At the DFT (r2SCAN) level, hexagonal Cu$_{3}$Ba [#194] shows a V/N of 21 Å3/atom.

According to r2SCAN+rVV10, SrSn2Se3 [Pmc21] has a V/N of 28 Å3/atom.

According to DFT (r2SCAN), tetragonal BaSbS$_{2}$F [#129] has a V/N of 24 Å3/atom.

According to DFT (r2SCAN), HfB [Cmcm] has a V/N of 13 Å3/atom.

At the DFT (r2SCAN) level, orthorhombic In$_{2}$Au$_{8}$Mg [#71] shows a V/N of 19 Å3/atom.

At the DFT (r2SCAN) level, orthorhombic CuAc$_{4}$LiO$_{8}$ [#65] shows a V/N of 16 Å3/atom.

At the DFT (r2SCAN) level, Sc8C3P2 [C2/m] shows a V/N of 19 Å3/atom.

Experiment gives TmOI (P4/nmm) a volume of 23.08 Å³/atom (diffraction). According to r2SCAN+rVV10, tetragonal TmOI [#129] has a V/N of 23 Å3/atom.

At the r2SCAN+U level, tetragonal WTiFeO$_{6}$ [#102] shows a V/N of 11 Å3/atom.

According to DFT (r2SCAN), melilite-type Be$_{2}$Eu$_{2}$SiO$_{7}$ has a V/N of 11 Å3/atom.

According to DFT (r2SCAN), tetragonal Ga$_{3}$Rb$_{2}$ [#139] has a V/N of 30 Å3/atom.

At the DFT (r2SCAN) level, rhombohedral Cu$_{3}$MgCa$_{2}$ [#166] shows a V/N of 19 Å3/atom.